Computed values

According to r²SCAN, monoclinic AlGaBN3 in No. 8 has a calculated band gap of 2.0 eV. At the HSE06@PBE level, monoclinic ZrO2 in P21/c (+3% biaxial strain in the (001) plane) shows a calculated band gap of 5.5 eV. As measured, unstrained ZrO2 (P21/c) has a band gap of 5.5 eV. At the PBE+D3 level, orthorhombic B4NP3 in No. 25 (same cell size and shape as B4NAs3) shows a calculated band gap of 1.0 eV. At the HSE level, tetragonal HfAl2SrO6 in No. 123 shows a calculated band gap of 3.6 eV. At the r2SCAN+rVV10 level, monoclinic ReMoP2Cl2 in No. 8 shows a calculated band gap of 0.0 eV. At the GGA-PBEsol level, rhombohedral zinc metastannate in No. 155 shows a calculated band gap of 1.1 eV. As measured, ZnSnO3 (R-3) has an optical gap of 3.7 eV (at an unstated temperature, by optical absorption). At the PBEsol+D3 level, monoclinic BiAu2SbS4 in No. 9 (uniaxial ε_[001] = +1.5%, ε⊥ = 0) shows a calculated band gap of 1.2 eV. According to r²SCAN, rhombohedral cesium germanium chloride in No. 160 (under biaxial strain of +1.5% in the (0001) plane) has a calculated band gap of 2.6 eV. At the r²SCAN level, bcc vanadium (under biaxial strain of +1% in the (110) plane) shows a calculated band gap of 0.0 eV. Experimentally, unstrained V (Im-3m) has a band gap of 0 eV (a metal, no gap). According to HSE, ScGaAl2N4 in P4mm has a calculated band gap of 1.9 eV. At the GGA-PBE level, monoclinic Ga4InAlAs6 in No. 8 shows a calculated band gap of 0.2 eV. At the SCAN level, CoNiPAs in Pmm2 (at 4 GPa) shows a calculated band gap of 0.0 eV. At the HSE level, cubic cesium tin iodide in No. 221 (same cell size and shape as CsGeI3) shows a calculated band gap of 0.0 eV. According to rev-vdW-DF2, hexagonal RuTaN2 in No. 174 has a calculated band gap of 0.0 eV. According to HSE, Mg2CdZnO4 in P4/mmm has a calculated band gap of 1.8 eV. At the DFT-LDA level, cubic strontium titanate shows a calculated band gap of 1.9 eV. In the lab, it shows a band gap of 3.25 eV (perovskite, indirect). According to GGA-PBEsol, chalcopyrite AgInS2 in I-42d (-1% biaxial strain in the (110) plane) has a calculated band gap of 0.3 eV. Measurements on unstrained AgInS2 (chalcopyrite, I-42d) find a band gap of 1.9 eV (direct, at unspecified low temperature, electroreflectance). According to PBE+D3(BJ), cubic AgLiSe in No. 216 (same cell size and shape as LiAgS) has a calculated band gap of 0.4 eV. At the GGA-PBEsol level, SnGe5Se6 in Pm (+1% biaxial strain in the (001) plane, other dimensions held) (remark: doubtful: the gap is so narrow that the bands may be crossed or inverted) shows a calculated band gap of 0.1 eV. At the HSE06+D3(BJ) level, hexagonal tungsten dioxide in No. 194 shows a calculated band gap of 1.6 eV. At the HSE level, a nanosheet of WSSe shows a calculated band gap of 2.4 eV. According to PBE+D3(BJ), orthorhombic Si4CGe3 in No. 38 (uniaxially strained by -0.8% along [010]) has a calculated band gap of 0.0 eV. At the PBE+D3 level, trigonal Ga2InP2Sb in No. 156 shows a calculated band gap of 0.0 eV. At the GW (G₀W₀@PBE) level, orthorhombic titanium orthosilicate in No. 65 shows a calculated band gap of 2.8 eV.